Computed values

Ba₂ZnSbO₆ in R3̄m by r2SCAN => maximum local spin magnetic moment μ_spin within a sphere 0.24 Bohr magnetons
LiTlNiF6 in P42nm by r²SCAN+U => maximum local spin magnetic moment μ_spin within a sphere 1.75 Bohr magnetons, ΔE (lowest non-altermagnetic order minus lowest altermagnetic order) -0.9 meV per magnetic atom
FeTiAsO₆ in P3̄1c by r²SCAN+U => maximum local spin magnetic moment μ_spin within a sphere 4.09 Bohr magnetons, mean spin-splitting energy over the uppermost 1 eV of the occupied bands 0.030 eV, average spin splitting in the lowest 1 eV of unoccupied states 0.010 eV, ΔE (lowest non-altermagnetic order minus lowest altermagnetic order) 5.9 meV per magnetic atom
LiUIBr₄ in C2/m by r²SCAN+U => maximum local spin magnetic moment μ_spin within a sphere 1.95 Bohr magnetons
MnPt6Ag in P4/mmm by r2SCAN => maximum local spin magnetic moment μ_spin within a sphere 4.06 Bohr magnetons
RbIrWO6 in Imma by r2SCAN => maximum local spin magnetic moment μ_spin within a sphere 0.67 Bohr magnetons, mean spin-splitting energy over the uppermost 1 eV of the occupied bands 0.048 eV, average spin splitting in the lowest 1 eV of unoccupied states 0.037 eV, max. current spin polarization P_max 57 %, ΔE (lowest non-altermagnetic order minus lowest altermagnetic order) 1.8 meV per magnetic atom
Na2ScCrS4 in P2/m by r2SCAN => maximum local spin magnetic moment μ_spin within a sphere 2.82 Bohr magnetons
Y2CrAlC in P4/mmm by r2SCAN => maximum local spin magnetic moment μ_spin within a sphere 2.28 Bohr magnetons
CrUSe4 in P2/m by r²SCAN+rVV10 => maximum local spin magnetic moment μ_spin within a sphere 2.89 Bohr magnetons
VF₂ in P4₂/mnm by r²SCAN+U => maximum local spin magnetic moment μ_spin within a sphere 2.28 Bohr magnetons, ΔE (lowest non-altermagnetic order minus lowest altermagnetic order) -4.4 meV per magnetic atom
Co₄GeN in C2/c by r2SCAN => maximum local spin magnetic moment μ_spin within a sphere 1.23 Bohr magnetons, ΔE (lowest non-altermagnetic order minus lowest altermagnetic order) -72 meV per magnetic atom
BaWF₅ in C2/c by r²SCAN+U => maximum local spin magnetic moment μ_spin within a sphere 1.47 Bohr magnetons, mean spin-splitting energy over the uppermost 1 eV of the occupied bands 0.009 eV, average spin splitting in the lowest 1 eV of unoccupied states 0.004 eV, ΔE (lowest non-altermagnetic order minus lowest altermagnetic order) 0.0 meV per magnetic atom
CoPt₄ in R3̄m by r2SCAN => maximum local spin magnetic moment μ_spin within a sphere 2.21 Bohr magnetons
ZnMnP₂O₇ in P1̄ by r²SCAN+U => maximum local spin magnetic moment μ_spin within a sphere 4.11 Bohr magnetons
TlCu₂O₄ in C2/c by r2SCAN => maximum local spin magnetic moment μ_spin within a sphere 0.54 Bohr magnetons, mean spin-splitting energy over the uppermost 1 eV of the occupied bands 0.087 eV, average spin splitting in the lowest 1 eV of unoccupied states 0.066 eV, ΔE (lowest non-altermagnetic order minus lowest altermagnetic order) 2.5 meV per magnetic atom
Fe₃PdSb₈ in P2/m by r2SCAN => maximum local spin magnetic moment μ_spin within a sphere 2.02 Bohr magnetons
YSc₃Mg₂ in P4/mmm by r2SCAN => maximum local spin magnetic moment μ_spin within a sphere 0.27 Bohr magnetons
Cu2V2O7 in C2/c by r²SCAN+U => maximum local spin magnetic moment μ_spin within a sphere 0.64 Bohr magnetons, ΔE (lowest non-altermagnetic order minus lowest altermagnetic order) -3.0 meV per magnetic atom [measured: Cu2V2O7 (Fdd2): ordered moment = 0.93 μB (for Cu, neutron diffraction)]
UCr₅P₃ in P2₁/m by r2SCAN => maximum local spin magnetic moment μ_spin within a sphere 2.87 Bohr magnetons
Sc₅MnCu₄ in P4/mmm by r2SCAN => maximum local spin magnetic moment μ_spin within a sphere 3.95 Bohr magnetons
Co₆CuP₄ in P6̄m2 by r2SCAN => maximum local spin magnetic moment μ_spin within a sphere 0.57 Bohr magnetons
Cs₃Ag₂NiCl₉ in P3̄m1 by r²SCAN+U+rVV10 => maximum local spin magnetic moment μ_spin within a sphere 1.59 Bohr magnetons
NbVCoPt in Pmmm by r2SCAN => maximum local spin magnetic moment μ_spin within a sphere 1.34 Bohr magnetons
RbMnUTe₅ in Pmma by r²SCAN+rVV10 => maximum local spin magnetic moment μ_spin within a sphere 3.85 Bohr magnetons, ΔE (lowest non-altermagnetic order minus lowest altermagnetic order) -31 meV per magnetic atom